{"compound": "GaAlP2", "space_group": "P3m1", "method": "r²SCAN", "volume [Å^3/atom]": 20.4}
{"compound": "PtSO", "space_group": "R3m", "method": "rev-vdW-DF2", "volume [Å^3/atom]": 17.1}
{"compound": "ordered MoSe1.75Te0.25", "space_group": "Pm", "method": "SevenNet-0+D3(BJ) (machine-learned potential)", "volume [Å^3/atom]": 20.7}
{"compound": "gallium(III) oxide", "space_group": "Pbcn", "experiment": "Ga2O3 (C2/m): volume 10.44 Å³/atom (273 K, diffraction)", "method": "DFT-LDA", "volume [Å^3/atom]": 9.3}
{"compound": "ordered In0.5Ga0.5Sb", "space_group": "P3m1", "method": "PW91", "volume [Å^3/atom]": 32.9}
{"compound": "PdRuGe2", "space_group": "P21", "system": "+2.4% (001) biaxial strain", "method": "GGA-PBE", "volume [Å^3/atom]": 15.4}
{"compound": "CuPt-ordered In2PAs", "space_group": "R3m", "system": "+0.5% uniaxial strain along [0001]", "method": "GGA-PBE", "volume [Å^3/atom]": 27.9}
{"compound": "Te2MoO9", "space_group": "Cmmm", "method": "GGA-PBE", "volume [Å^3/atom]": 15.6}
{"compound": "In2Ga3PAs4", "space_group": "R3m", "method": "GGA-PBEsol", "volume [Å^3/atom]": 24.3}
{"compound": "ordered MoS0.75Se1.25", "space_group": "Pm", "system": "uniaxial strain ε = +0.5% along [100]", "method": "GFN1-xTB (tight binding)", "remark": "doubtful: it relaxed to a cell whose proportions differ from the given one's by over 8%", "volume [Å^3/atom]": 19.4}
{"compound": "3R-MoSSe", "space_group": "R3m", "system": "-3% biaxial strain in the (0001) plane", "method": "MACE-MPA-0+D3(BJ) (machine-learned potential)", "volume [Å^3/atom]": 17.9}
{"compound": "ScAlO3", "space_group": "C2/m", "experiment": "ScAlO3 (Pnma): volume 9.30 Å³/atom (293 K, diffraction)", "method": "SevenNet-0 (machine-learned potential)", "volume [Å^3/atom]": 10.7}
{"compound": "Al2NP", "space_group": "R3m", "system": "uniaxial strain ε = -0.8% along [1-100]", "method": "GGA-PBEsol", "volume [Å^3/atom]": 14.9}
{"compound": "ordered Cd0.5Zn0.5Te", "space_group": "Cm", "system": "+1.5% (001) biaxial strain", "method": "GGA-PBEsol", "volume [Å^3/atom]": 31.4}
{"compound": "orthorhombic tridymite (silica)", "space_group": "C2221", "experiment": "volume 15.08 Å³/atom (diffraction)", "method": "CHGNet 0.3.0 (machine-learned potential)", "volume [Å^3/atom]": 16.0}
{"compound": "TiWNi4", "space_group": "C2/m", "method": "GGA-PBE", "volume [Å^3/atom]": 12.4}